First-principles data

tetragonal SrTiO3 (space group I4/mcm); PBEsol; calculated band-gap energy: 1.96 eV [expt.: band gap 3.22 eV (perovskite, single crystal, 8 K, photoluminescence)]
MgHg2S2Se (space group P3m1), (11-20) surface, 8.5 Å film; HSE06@PBE; calculated band-gap energy: 2.03 eV
ordered W0.5Mo0.5HfSe4 (space group Pmm2); LDA; calculated band-gap energy: 0.00 eV
wurtzite zinc(II) sulfide, (11-20) surface plane, 5.8 Å film; GLLB-SC; calculated band-gap energy: 4.77 eV [expt.: bulk ZnS (2H, P63mc): band gap 3.91 eV (2 K, gap at Gamma)]
In2AlCu3O6 (space group C2/m); PBE; calculated band-gap energy: 0.80 eV
ordered In0.5Ga0.5S0.5Te0.5 (space group Pmn21), (100) surface plane, 4.1 Å film; PBE0@PBE (remark: doubtful); calculated band-gap energy: 1.66 eV
TlScS2 (space group P63/mmc), (11-20) surface plane, 9.3 Å film; HSE06; calculated band-gap energy: 2.14 eV [expt.: bulk TlScS2 (P63/mmc): band gap 1.51 eV (optical)]
B2 muriate of potash (space group Pm-3m), (110) surface plane, 13.6 Å film; PBE; calculated band-gap energy: 4.22 eV [expt.: bulk KCl (Fm-3m): band gap 8.7 eV (single crystal, direct)]
BO2N (space group Pmm2); HSE06@PBE; calculated band-gap energy: 2.45 eV
Ru2Al3 (space group I4/mmm), (001) surface, 14.3 Å film; PBE; calculated band-gap energy: 0.00 eV
Ta2O5 (space group Pmmn); PBE0@PBE; calculated band-gap energy: 4.76 eV [expt.: Ta2O5 (Amm2): band gap 4.0 eV (powder, diffuse reflectance)]
SnGeO4 (space group P21/c), (001) surface, 9.8 Å film; PBE+D3(BJ); calculated band-gap energy: 0.87 eV
ordered Mg0.5Cd0.5Ga2O4 (space group R3m); HSE06@PBE; calculated band-gap energy: 2.95 eV
h-scandium(III) nitride (space group P63/mmc); HSE03; calculated band-gap energy: 1.26 eV [expt.: ScN (Fm-3m): band gap 0.9 eV]
ScAlN2 (space group P4/mmm), (110) surface, 4.3 Å film; HSE06; calculated band-gap energy: 2.04 eV
In3PAs2 (space group Imm2); optB88-vdW; calculated band-gap energy: 0.00 eV [expt.: In3PAs2 (alloy, F-43m): band gap 0.7 eV (0 K, transmission edge and photoluminescence)]
ZrTa3C4 (space group Pm-3m); LDA; calculated band-gap energy: 0.00 eV
MgKAs (space group P4/nmm), (100) surface plane, 9.2 Å film; PBE; calculated band-gap energy: 0.90 eV
4H-Ge (space group P63/mmc), (0001) surface, 13.2 Å film, hydrogen-capped; HSE06; calculated band-gap energy: 0.95 eV
Cd5PbSe5Te (space group Cm); HSE06@PBE; calculated band-gap energy: 1.74 eV
ordered Ga1.5Al0.5S3 (space group Cm); PBE+D3; calculated band-gap energy: 1.11 eV
HfC (space group P63mc), (10-10) surface, 9.8 Å film; HSE06 (remark: doubtful: the step to a band edge, which was taken from another method's bands, may not hold here); calculated band-gap energy: 0.41 eV
chalcopyrite copper aluminium disulphide, (110) surface plane, 9.4 Å film; HSE06; calculated band-gap energy: 2.60 eV [expt.: bulk CuAlS2 (I-42d): band gap 3.45 eV]
PbSn2Ge3Se6, sheet; PBE; calculated band-gap energy: 1.10 eV
Sn8CuAu (space group C222), (010) surface plane, 12.2 Å film; PBEsol; calculated band-gap energy: 0.00 eV
SiO2 (space group I-4), (110) surface, 6.3 Å film; HSE06@PBE; calculated band-gap energy: 5.26 eV [expt.: bulk SiO2 (quartz, P3121): band gap 9.0 eV (approximate)]
β-indium(II) selenide; r2SCAN+D3(BJ); calculated band-gap energy: 0.87 eV [expt.: band gap 1.34 eV (single crystal, 17 K, optical absorption edge)]
Hg3SeTe2 (space group P3m1), (11-20) surface plane, 4.5 Å film; HSE06; calculated band-gap energy: 1.92 eV
wurtzite magnesium selenide, (10-10) surface plane, 14.6 Å film; HSE06@PBE; calculated band-gap energy: 3.55 eV [expt.: bulk MgSe (zincblende, F-43m): band gap 4.0 eV]
AlGaInAs3 (space group P3m1), (11-20) surface plane, 6.2 Å film; HSE06; calculated band-gap energy: 1.03 eV
SrH2 (strontium dihydride), (001) film, about 14 Å thick, with Br for the outermost H; PBE+D3(BJ); calculated band-gap energy: 3.27 eV
WN, (11-20) film, about 7 Å thick, with Cr for the outermost W; LDA; calculated band-gap energy: 0.00 eV